Compound	Space group	System	experimental value	Method	Remark	Result
CuP<sub>2</sub>	P2<sub>1</sub>/c, No. 14	Ag<sub>Cu</sub> defect, 1 out of 8	undoped CuP2 (P21/c): band gap = 1.51 eV (optical absorption edge at room temperature)	B3LYP	-	calculated maximum bandgap in the neighbourhood of the Fermi energy 1.939 eV; calculated energy of the lowest unoccupied state relative to the highest occupied state 1.939 eV
PbAl2S4	Cccm	-	-	HSE06	-	calculated maximum bandgap in the neighbourhood of the Fermi energy 3.499 eV; calculated energy of the lowest unoccupied state relative to the highest occupied state 3.499 eV
K<sub>4</sub>ZnP<sub>2</sub>	R-3m, No. 166	V<sub>Zn</sub><sup>0</sup> defect, supercell of 28 atoms	-	mBJ	doubtful	calculated maximum bandgap in the neighbourhood of the Fermi energy 1.515 eV
InGaO<sub>3</sub>	P6<sub>3</sub>/mmc, No. 194	In<sub>Ga</sub><sup>0</sup> defect, supercell of 30 atoms	undoped InGaO3 (β-Ga2O3 type, C2/m): band gap = 3.3 eV (approximate)	PBE	-	calculated maximum bandgap in the neighbourhood of the Fermi energy 1.355 eV; calculated energy of the lowest unoccupied state relative to the highest occupied state 1.355 eV
ferroelectric LiTaO<sub>3</sub>	-	N<sub>O</sub> defect, 16.7% N-doped	undoped LiTaO3 (R3c): band gap = 4.7 eV	PBEsol	-	calculated maximum bandgap in the neighbourhood of the Fermi energy 1.915 eV; calculated energy of the lowest unoccupied state relative to the highest occupied state 0.000 eV
SiSn	R-3m, No. 166	-	-	HSE06	-	calculated maximum bandgap in the neighbourhood of the Fermi energy 0.920 eV; calculated energy of the lowest unoccupied state relative to the highest occupied state 0.920 eV
Ge4SSe3	Pm	-	GeS0.25Se0.75 (alloy, Pnma): band gap = 1.27 eV (nanostructure, diffuse reflectance)	HSE06@PBE	-	calculated maximum bandgap in the neighbourhood of the Fermi energy 1.494 eV; calculated energy of the lowest unoccupied state relative to the highest occupied state 1.494 eV
MgCoO2	Pc	-	-	PBEsol	-	calculated maximum bandgap in the neighbourhood of the Fermi energy 0.427 eV; calculated energy of the lowest unoccupied state relative to the highest occupied state 0.427 eV
α-Ga<sub>2</sub>O<sub>3</sub>	R-3c, No. 167	Zr<sub>Ga</sub> defect, 25% Zr-doped	undoped Ga2O3 (α, corundum, R-3c): band gap = 5.1 eV	r2SCAN	-	calculated maximum bandgap in the neighbourhood of the Fermi energy 2.907 eV; calculated energy of the lowest unoccupied state relative to the highest occupied state 0.000 eV
Li<sub>2</sub>HfF<sub>6</sub>	P-31m, No. 162	-	-	HSE06@PBE	-	calculated maximum bandgap in the neighbourhood of the Fermi energy 10.09 eV; calculated energy of the lowest unoccupied state relative to the highest occupied state 10.09 eV
orthorhombic magnesium cadmium zinc oxide Mg2CdZnO4	Pmm2	Zn-site B, site fraction 1/4	-	r²SCANh	doubtful: the moment doesn't fit the electron count, so bands are partly filled on this k-mesh	calculated maximum bandgap in the neighbourhood of the Fermi energy 1.920 eV; calculated energy of the lowest unoccupied state relative to the highest occupied state 0.000 eV; net spin magnetization integrated over the cell 0.750 μ_B; highest spin magnetic moment among all atomic sites 0.044 μ_B
MoSeTe	P-6m2, No. 187	-	-	HSE06	-	calculated maximum bandgap in the neighbourhood of the Fermi energy 0.754 eV; calculated energy of the lowest unoccupied state relative to the highest occupied state 0.754 eV
orthorhombic Sb2Se3	Pnma	neutral Se vacancy (2-fold site), 40-atom cell	undoped Sb2Se3 (orthorhombic, Pnma): band gap = 1.2 eV	r²SCAN+D3(BJ)	-	calculated maximum bandgap in the neighbourhood of the Fermi energy 0.422 eV; calculated energy of the lowest unoccupied state relative to the highest occupied state 0.422 eV
Y3SiF5	P-62m	neutral Y vacancy, 27-atom cell	-	LDA	doubtful	calculated maximum bandgap in the neighbourhood of the Fermi energy 0.467 eV
NaNbWO6	R3	V substituting for W, 1 in 4	-	optB88-vdW	-	calculated maximum bandgap in the neighbourhood of the Fermi energy 1.847 eV; calculated energy of the lowest unoccupied state relative to the highest occupied state 0.000 eV
InAl<sub>2</sub>N<sub>3</sub>	P3m1, No. 156	F<sub>i</sub><sup>0</sup> defect, supercell of 36 atoms	-	r2SCAN	-	calculated maximum bandgap in the neighbourhood of the Fermi energy 1.868 eV; calculated energy of the lowest unoccupied state relative to the highest occupied state 0.000 eV